an In1 Pt2 Y1(100) slab (space group #11) (t_film = 10.5 Å) was studied in HSE06 (remark: doubtful: it includes the strain energy of another functional's geometry), where its surface energy σ equals 0.89 J m⁻².
The neutral V_O defect (site 1 of 3) in La2 Mn1 Ni1 O6 (space group #14) (supercell size: 40 atoms) was studied in HSE06, where its theoretical width of the largest electronic gap close to E_F equals 1.377 eV, its theoretical ε(lowest unoccupied) − ε(highest occupied) equals 1.377 eV, its net spin magnetic moment per cell equals 20 μ_B and its max. atomic spin moment m_s equals 3.336 μ_B. In experiments on undoped La2 Mn1 Ni1 O6 (P21/c), the band gap is 1.4 eV.
Within HSE06, C2 N2 Ta1 Zr3 (space group #166) is found to have a density of states N(E) averaged over approximately E_F ± 0.4 eV of 0.257 states/eV per atom.
Within PET-MAD-S 1.6 (machine-learned potential), the Bi_Po defect in O1 Po1 Th1 (space group #129) (1 out of 8) is found to have a substitutional energy of 1.70 eV.
The (010) surface of Pb2SeTe (space group C2/m) (17.8 Å film) was studied in HISS, where its theoretical lowest direct bandgap equals 1.368 eV. As measured, bulk PbSe0.5Te0.5 (alloy, Fm-3m) has a band gap of 0.3 eV (300 K, optical gap).
The neutral V_Rb defect in Br4 Cl2 Ni1 Rb2 (space group #139) (36-atom supercell, referenced to the pure elements) was studied in WC (remark: doubtful: it includes the strain energy of another functional's geometry), where its ΔE_f equals 4.99 eV.
Within PBEsol, Cr2 Mg2 O7 (space group #12) (remark: without LO-TO splitting) is found to have a top zone-centre optical mode of 871 1/cm.
Within LDA, SrPdCuGe2 (space group I-4m2) (remark: doubtful: it includes the strain energy of another functional's geometry) is found to have a formation energy of -0.57 eV per atom.
Within r²SCAN, the (100) surface of Nb8Au (space group I4/mmm) (19.3 Å film) is found to have a density of states N(E) averaged over approximately E_F ± 0.2 eV of 1.015 states/eV per atom.
Within r²SCAN, BaAlP2O8 (space group P-3m1) is found to have a formation energy of -2.74 eV per atom.
The Ir_Cu defect (site 1 of 3) in C3 Cu2 S3 (space group #2) (1 out of 8) was studied in PBEsol, where its density of states N(E) averaged over approximately E_F ± 0.4 eV equals 0.223 states/eV per atom.
In2Ga5Sb7 (space group Cm) was studied in r²SCAN, where its a equals 7.665 angstrom, its lattice parameter b equals 4.418 angstrom and its c-axis lattice parameter equals 25.50 angstrom.
Within r²SCAN, the neutral V_Cu defect (site 1 of 2) in Cu6 Pd6 Y1 (space group #12) (supercell size: 26 atoms) is found to have an average outward relaxation of the first-neighbor shell around the defect of -0.023 angstrom and a greatest distance moved by any host atom of 0.067 angstrom.
ordered Ta1.75Nb0.25C (space group #6) was studied in AM05 (remark: doubtful: it includes the strain energy of another functional's geometry), where its ΔE_mix vs. Pnma Nb2C and Pnma Ta2C equals 3.250 meV/atom.
The (010) surface of Ta2Mo2C3 (space group C2/m) (7.7 Å film) was studied in PBEsol, where its work function equals 4.05 eV.
Nb substituting for V in tetragonal zircon BiVO4 (space group I41/amd) (1 in 6) was studied in r²SCAN (remark: doubtful), where its substitutional energy equals -0.27 eV.
Within r²SCAN, Se substituting for N (site 2 of 2) in orthorhombic MgSiN2 (space group Pna21) (12.5% Se) is found to have a net spin magnetic moment per cell of 1 μ_B and a max. atomic spin moment m_s of 0.079 μ_B.
Within PBEsol, the O_C defect in C6 Mn23 (space group #225) (1 out of 6) (remark: doubtful) is found to have a density of states N(E) averaged over approximately E_F ± 0.4 eV of 1.143 states/eV per atom, a DOS spin polarization near E_F of 8.17 %, a net spin magnetic moment per cell of 12.35 μ_B and a max. atomic spin moment m_s of 1.813 μ_B.
The Bi_Mg defect (4-fold site) in Mg2 O4 Si1 (space group #36) (1 out of 20) was studied in r2SCAN-L (remark: doubtful: it includes the strain energy of another functional's geometry), where its substitutional energy equals 7.40 eV.
Within HSE06, an Au1 In2 Pd8(001) slab (space group #71) (t_film = 12.0 Å) is found to have a theoretical electronic band gap of 0.00 eV.
a C4 Hf1 Mo1 Zr2(010) slab (space group #12) (t_film = 4.8 Å) was studied in HSE06 (remark: doubtful: it includes the strain energy of another functional's geometry), where its surface energy σ equals 3.32 J m⁻².
A neutral C vacancy (next to 1 Hf and 5 Nb) in HfNb5C4 (space group P-1) (30-atom cell) was studied in HSE06, where its density of states N(E) averaged over approximately E_F ± 0.4 eV equals 0.385 states/eV per atom.
The neutral F_i defect in O6 Sc1 Y3 (space group #36) (40-atom supercell, referenced to the pure elements) was studied in LDA (remark: doubtful: it includes the strain energy of another functional's geometry), where its ΔE_f equals -1.50 eV.
Within HSE06, P substituting for Bi in BaAgBi (space group P63/mmc) (1 in 8) is found to have a theoretical ε(lowest unoccupied) − ε(highest occupied) of 0.058 eV.
Within PBEsol, a Ge2 Mo3 Si1 Ti3(10-10) slab (space group #189) (t_film = 12.0 Å) is found to have a density of states N(E) averaged over approximately E_F ± 0.2 eV of 0.816 states/eV per atom.
Within SevenNet-0 (machine-learned potential), the neutral Au_Cu defect in Au3 Cu1 Pd2 (space group #12) (36-atom supercell, referenced to the pure elements) is found to have a ΔE_f of 0.22 eV.
The Zr_Ti defect (next to 6 N) in C1 Mo1 N1 Ti1 (space group #164) (1 out of 8) was studied in r²SCAN, where its a equals 2.928 angstrom, its c-axis lattice parameter equals 11.11 angstrom, its doped-site bond distance d_avg, averaged over the 6 nearest neighbours equals 2.246 angstrom and its change in average atomic volume equals 1.593 %.
Within r²SCAN, Co4 S3 Sb4 Te1 (space group #1) is found to have a mass density of 7.259 g/cm3, a mean nearest-neighbour distance of 2.391 angstrom, an a of 5.934 angstrom, a lattice parameter b of 6.160 angstrom, a c-axis lattice parameter of 6.163 angstrom and a mean S–neighbor distance (4 nearest neighbors) of 2.407 angstrom.
Within r²SCAN, a Ga4 Mo1 Rh5(110) slab (space group #123) (t_film = 8.1 Å) is found to have a density of states N(E) averaged over approximately E_F ± 0.2 eV of 0.599 states/eV per atom.
Within r²SCAN, Si substituting for As (site 5 of 6) in Ga5BAs6 (space group P1) (1 in 24) is found to have a theoretical width of the largest electronic gap close to E_F of 0.709 eV and a theoretical ε(lowest unoccupied) − ε(highest occupied) of 0.000 eV.
The Ti_Nb defect (14-fold site) in Mo1 Nb2 Ta2 W7 (space group #156) (1 out of 6) was studied in r²SCAN (remark: doubtful), where its density of states N(E) averaged over approximately E_F ± 0.4 eV equals 0.502 states/eV per atom.
B2 Ba1 Bi1 O7 Sb1 (space group #146) was studied in r2SCAN+D3(BJ), where its theoretical electronic band gap equals 2.98 eV.